At the r2SCANh level, pyrochlore yttrium dititanate (Fd-3m, #227) shows a calculated band gap of 4.2 eV. According to vdW-DF3-opt2, Fe4 O5 (Cmcm, #63) has an energy of formation of -1.3 eV per atom. According to RPBE, orthorhombic ZnSiN2 (Pna21) has a lattice constant a of 5.318 Å, a lattice constant b of 6.359 Å and a lattice constant c of 5.104 Å. Experiment gives it a = 5.246, b = 6.28, c = 5.022 Å (powder XRD, on the paper's own axes). According to B3LYP, full-Heusler Ru2TiGe has a lattice constant a of 6.091 Å. In experiments on it, a = 6.034 Å (polycrystal, 300 K, powder X-ray diffraction). At the PBE level, Cr3Si (Pm-3n) shows a bulk modulus of 247 GPa. At the r²SCAN level, zinc oxide shows a highest phonon at Γ with LO-TO splitting of 569 cm⁻¹. When it is measured, the zone-centre LO phonon is 574 cm⁻¹ (wurtzite, A1, bulk, Raman). According to LDA, antifluorite Mg2Ge (Fm-3m) has a calculated band gap of 0.1 eV. Experimentally, it has a band gap of 0.57 eV (CaF2 type, indirect, optical). At the HSEsol level, Na2Ti3O7 (P21/m) shows a volume of 12 Å³ per atom. As measured, Na2Ti3O7 (P21/m) has a volume of 12.16 Å³/atom (diffraction). At the PBE level, rock-salt EuS (Fm-3m) shows an energy of formation of -2.2 eV per atom. As measured, EuS (Fm-3m) has a formation enthalpy of -106.7 kcal/mol (298 K). According to r2SCANh, CrB-type scandium monosilicide (Cmcm, #63) has a volume of 18 Å³ per atom. At the MS2 level, LiI (Fm-3m) shows a volume of 26 Å³ per atom. In experiments on it, the volume is 27.00 Å³/atom (diffraction). According to r2SCAN+D4, tantalum (Im-3m, #229) has a net moment of 0.0 μB per atom.